Calculated properties

Task: estimate the vdW-DF2 result for Rb2CrH5 (space group P4/mmm) (remark: not the ground state).
Answer: largest local spin magnetic moment μ_spin 2.875 μ_B

Task: estimate the r2SCAN+rVV10 result for Ag at the Mg position (site 1 of 2) in Mg₂CoWO₆ (space group #146) (1 of 8 replaced) (remark: doubtful: the run may have ended in a false, metastable or unconverged electronic or spin state).
Answer: largest local spin magnetic moment μ_spin 2.793 μ_B

Q: What does GGA-PBEsol give for CrMn2SbO6 (space group P21/c) (remark: not the ground state)?
A: The largest local spin magnetic moment μ_spin is 4.210 μ_B.
When it is measured, the ordered moment is 4.8 μB (for Mn, 2 K, neutron powder diffraction).

Q: What does GGA-PBEsol give for Zn at the Ta position in B-tantalum pentoxide (1 of 12 replaced)?
A: The largest local spin magnetic moment μ_spin is 0.792 μ_B.

Task: estimate the GGA-PBEsol result for Cs₄RhO₄ (space group #87) (remark: not the ground state).
Answer: largest local spin magnetic moment μ_spin 1.367 μ_B

Task: estimate the r²SCAN result for Ca₃RhFeO₆ (space group #167).
Answer: largest local spin magnetic moment μ_spin 3.955 μ_B

Q: What does GAM give for SmOF (space group Pnma)?
A: The largest local spin magnetic moment μ_spin is 5.269 μ_B.

Q: What does GGA-PBEsol give for the (112̄0) face of CsCrSe₂ (space group #166) (d_slab = 7.7 Å)?
A: The largest local spin magnetic moment μ_spin is 3.066 μ_B.

Task: estimate the DFT-LDA result for Sr₆Hf₆HO₁₇ (space group #97) (remark: doubtful).
Answer: largest local spin magnetic moment μ_spin 0.051 μ_B

Q: What does HSE give for the (0001) face of MnAu₃ (space group #194) (d_slab = 7.0 Å) (remark: not the ground state)?
A: The largest local spin magnetic moment μ_spin is 4.603 μ_B.

Task: estimate the HISS result for the (010) surface of Ca2ScOsO6 (space group P21/c) (5.6 Å film) (remark: not the ground state).
Answer: largest local spin magnetic moment μ_spin 1.532 μ_B

Task: estimate the PBEsol+SOC result for Mg₅MnS₆ (space group #12).
Answer: largest local spin magnetic moment μ_spin 4.306 μ_B and largest absolute orbital contribution to an atom's magnetic moment 0.003 μ_B

Q: What does GGA-PBEsol give for hexagonal TbH₃O₃ (space group #176)?
A: The largest local spin magnetic moment μ_spin is 5.879 μ_B.

Q: What does r²SCAN give for MgGd₃AlS₇ (space group #173)?
A: The largest local spin magnetic moment μ_spin is 7.004 μ_B.

Task: estimate the r²SCAN result for a neutral O vacancy (site 1 of 3) in KGaCr2O8 (space group C2/m) (36-atom cell) (remark: doubtful: differences from other cells or methods may come from unequal k-meshes, smearings or other settings).
Answer: largest local spin magnetic moment μ_spin 1.401 μ_B

Task: estimate the GGA-PBEsol result for the (0001) face of neptunium trichloride (space group #176) (d_slab = 4.2 Å).
Answer: largest local spin magnetic moment μ_spin 3.618 μ_B